Relaxed structures from a DFT study of Cd on Zr's site in HfZrO4 (Cmmm)

They can include metastable forms and reference structures, such as a clean host or a free molecule. Learned potentials proposed many of the starting structures, and made any amorphous part.

A periodic cell (CdHf12O48Zr11, charge -1, net moment 1 μB), relaxed in DD-RSH-CAM with forces of up to 0.28 eV/Å left:
72
Lattice="6.855 -6.8707 0 -6.855 -6.8707 0 0 0 -9.7154" pbc="T T T"
Hf -3.426 -10.305 -9.703
Hf -3.425 -3.436 -9.703
O -0.003 -12.415 -8.098
Zr 0.002 -10.306 -8.099
O -3.425 -9.099 -8.098
O 3.43 -8.944 -8.098
O 0.008 -8.196 -8.098
Cd -3.425 -6.87 -8.099
Zr 3.429 -6.87 -8.099
O 0.009 -5.544 -8.098
O 3.429 -4.797 -8.098
O -3.426 -4.642 -8.098
Zr 0.002 -3.435 -8.099
O -0.004 -1.326 -8.099
Hf -3.425 -10.304 -6.493
O -1.318 -10.318 -6.476
O 1.323 -10.293 -6.476
Hf 0.021 -6.87 -6.478
O 2.105 -6.87 -6.475
O 4.752 -6.87 -6.475
Hf 6.833 -6.871 -6.479
Hf -3.425 -3.435 -6.493
O -1.319 -3.423 -6.475
O 1.323 -3.447 -6.476
O -4.814 -6.872 -6.368
O -2.037 -6.871 -6.368
O -0.015 -12.411 -4.857
Zr 0.003 -10.305 -4.858
O -3.425 -8.99 -4.86
O 0.021 -8.2 -4.854
Zr -3.421 -6.87 -4.863
Zr 3.428 -6.87 -4.852
O 0.021 -5.54 -4.855
O -3.426 -4.751 -4.861
Zr 0.003 -3.434 -4.858
O -0.015 -1.329 -4.857
O 3.429 -8.966 -4.844
O 3.43 -4.775 -4.844
O -1.326 -10.293 -3.24
O 1.33 -10.318 -3.24
Hf 3.43 -10.298 -3.24
Hf -6.845 -6.871 -3.241
O -4.766 -6.87 -3.241
O -2.084 -6.871 -3.239
Hf -0.006 -6.87 -3.238
O 2.097 -6.87 -3.24
O 4.762 -6.87 -3.241
O -1.326 -3.447 -3.241
O 1.33 -3.423 -3.24
Hf 3.43 -3.442 -3.24
O -0.017 -12.41 -1.627
Zr 0.002 -10.306 -1.621
O -3.425 -8.99 -1.62
O 3.43 -8.966 -1.636
O 0.02 -8.202 -1.625
Zr -3.429 -6.87 -1.614
Zr 3.431 -6.871 -1.628
O 0.02 -5.539 -1.625
O -3.425 -4.751 -1.62
O 3.43 -4.775 -1.637
Zr 0.001 -3.436 -1.622
O -0.017 -1.331 -1.627
O -4.814 -6.871 -0.112
O -2.036 -6.869 -0.111
O -1.32 -10.319 -0.005
O 1.324 -10.294 -0.005
Hf 0.024 -6.87 -0.003
O 2.106 -6.87 -0.006
O 4.754 -6.87 -0.006
Hf 6.84 -6.87 -0.004
O -1.319 -3.422 -0.005
O 1.324 -3.447 -0.005

A periodic cell (CdHf12O48Zr11, charge -2), relaxed in DD-RSH-CAM:
72
Lattice="6.855 -6.8707 0 -6.855 -6.8707 0 0 0 -9.7154" pbc="T T T"
Hf -3.424 -10.293 -9.702
Hf -3.424 -3.436 -9.702
O 0.001 -12.406 -8.097
Zr 0.003 -10.302 -8.097
O -3.421 -9.091 -8.096
O 3.432 -8.947 -8.096
O 0.005 -8.198 -8.096
Cd -3.428 -6.866 -8.096
Zr 3.428 -6.867 -8.096
O 0.007 -5.535 -8.097
O 3.427 -4.787 -8.097
O -3.426 -4.642 -8.097
Zr 0.003 -3.432 -8.097
O -0.004 -1.328 -8.096
Hf -3.424 -10.297 -6.491
O -1.319 -10.308 -6.474
O 1.325 -10.298 -6.475
Hf -6.837 -6.867 -6.47
Hf -0.015 -6.867 -6.47
O 2.11 -6.868 -6.473
O 4.75 -6.865 -6.473
Hf -3.424 -3.439 -6.491
O -1.319 -3.43 -6.474
O 1.325 -3.433 -6.475
O -4.851 -6.868 -6.304
O -1.999 -6.864 -6.304
Zr 0.003 -10.303 -4.856
O -3.424 -8.998 -4.856
Zr -3.425 -6.868 -4.884
Zr 3.43 -6.867 -4.858
O -3.426 -4.736 -4.856
Zr 0.003 -3.432 -4.855
O -0.049 -12.397 -4.843
O 3.431 -8.966 -4.844
O 0.053 -8.207 -4.843
O 0.056 -5.526 -4.843
O 3.429 -4.768 -4.844
O -0.051 -1.337 -4.843
Hf -3.424 -10.307 -3.238
O -1.326 -10.28 -3.238
O 1.332 -10.326 -3.239
Hf 3.431 -10.297 -3.238
Hf -6.842 -6.867 -3.239
O -4.777 -6.868 -3.238
O -2.073 -6.866 -3.239
Hf -0.008 -6.867 -3.239
O 2.104 -6.867 -3.239
O 4.755 -6.865 -3.239
O -1.326 -3.458 -3.239
O 1.332 -3.406 -3.238
O -0.047 -12.397 -1.633
Zr 0.004 -10.302 -1.621
O -3.422 -8.998 -1.622
O 3.431 -8.965 -1.634
O 0.054 -8.207 -1.635
Zr -3.425 -6.866 -1.593
Zr 3.43 -6.866 -1.62
O 0.056 -5.526 -1.634
O 3.429 -4.768 -1.633
O -3.427 -4.736 -1.621
Zr 0.003 -3.431 -1.622
O -0.052 -1.337 -1.635
O -4.851 -6.874 -0.173
O -2 -6.866 -0.173
O -1.319 -10.307 -0.004
O 1.325 -10.297 -0.003
Hf -6.837 -6.868 -0.008
Hf -0.015 -6.867 -0.008
O 2.11 -6.869 -0.004
O 4.75 -6.867 -0.004
O -1.319 -3.429 -0.003
O 1.325 -3.432 -0.003

A periodic cell (CdHf12O48Zr11, charge -1, net moment 1 μB), relaxed in DD-RSH-CAM with forces of up to 0.11 eV/Å left:
72
Lattice="6.855 -6.8707 0 -6.855 -6.8707 0 0 0 -9.7154" pbc="T T T"
Hf -3.425 -10.303 -9.697
O 1.326 -10.29 -9.714
Hf 3.43 -10.301 -9.696
O 4.693 -6.867 -9.714
Hf 6.676 -6.867 -9.711
O 1.326 -3.442 -9.714
O -0.006 -12.413 -8.119
Zr 0.005 -10.295 -8.095
O -3.435 -9.082 -8.102
O 3.419 -8.944 -8.094
O 0.012 -8.195 -8.093
Cd -3.316 -6.867 -8.068
Zr 3.357 -6.867 -8.068
O 0.013 -5.539 -8.093
O 3.418 -4.79 -8.094
O -3.436 -4.652 -8.102
Zr 0.005 -3.438 -8.095
O -0.008 -1.321 -8.118
Hf -3.432 -10.29 -6.492
O -1.324 -10.309 -6.477
O 1.32 -10.304 -6.469
Hf -6.829 -6.867 -6.473
Hf -0.002 -6.867 -6.46
O 4.753 -6.866 -6.494
Hf -3.432 -3.444 -6.492
O -1.324 -3.426 -6.477
O 1.319 -3.429 -6.469
O 2.116 -6.867 -6.441
O -4.843 -6.867 -6.343
O -1.981 -6.866 -6.286
Zr -0.008 -10.305 -4.854
O -3.425 -8.993 -4.856
Zr -3.452 -6.867 -4.927
Zr 3.494 -6.867 -4.857
O -3.426 -4.741 -4.856
Zr -0.009 -3.428 -4.854
O -0.043 -12.408 -4.837
O 3.442 -8.969 -4.837
O 0.064 -8.21 -4.841
O 0.065 -5.524 -4.841
O 3.441 -4.765 -4.836
O -0.044 -1.325 -4.838
O -2.04 -6.867 -3.275
Hf 0.05 -6.867 -3.252
O 2.121 -6.868 -3.259
O -1.331 -10.276 -3.225
O 1.328 -10.332 -3.238
Hf 3.423 -10.297 -3.242
Hf -6.809 -6.867 -3.224
O -4.742 -6.867 -3.237
O 4.774 -6.867 -3.211
O -1.331 -3.458 -3.224
O 1.328 -3.401 -3.238
Hf 3.423 -3.436 -3.242
Zr -3.271 -6.867 -1.709
O -0.022 -12.409 -1.597
Zr 0.01 -10.295 -1.616
O -3.451 -8.963 -1.602
O 3.423 -8.968 -1.634
O 0.055 -8.202 -1.638
Zr 3.386 -6.867 -1.639
O 0.056 -5.531 -1.638
O -3.452 -4.771 -1.602
O 3.422 -4.766 -1.634
Zr 0.01 -3.439 -1.616
O -0.022 -1.325 -1.597
O -2.001 -6.866 -0.172
O -4.854 -6.869 -0.147
O -1.323 -10.311 -0.004
Hf -0.008 -6.866 -0.003
O 2.093 -6.867 -0.008
O -1.323 -3.424 -0.004
